Calculated properties

crystal & symmetry & case & theory & remark & calculated smallest direct gap [eV] & measured \\
\hline
YAlO$_{3}$ (yttrium aluminum oxide) & R-3c & biaxially strained by +2% in the (0001) plane & rSCAN & - & 5.360 & - \\
LaCuOSe & P4/nmm & cell parameters taken from LaCuOS & PBEsol & - & 1.334 & unstrained LaCuOSe (P4/nmm): band gap 2.8 eV (direct) \\
SiGe & Pmma & biaxially strained by +2.4% in the (100) plane & PW91 & doubtful: the gap is so narrow that the bands may be crossed or inverted & 0.466 & - \\
AlGa$_{3}$O$_{6}$ (aluminum gallium oxide) & Cm & uniaxial strain ∥ [001]: -1% & PBE & - & 2.475 & Al0.5Ga1.5O3 (alloy, monoclinic beta, C2/m): band gap 5.15 eV (film, XPS energy loss onset) \\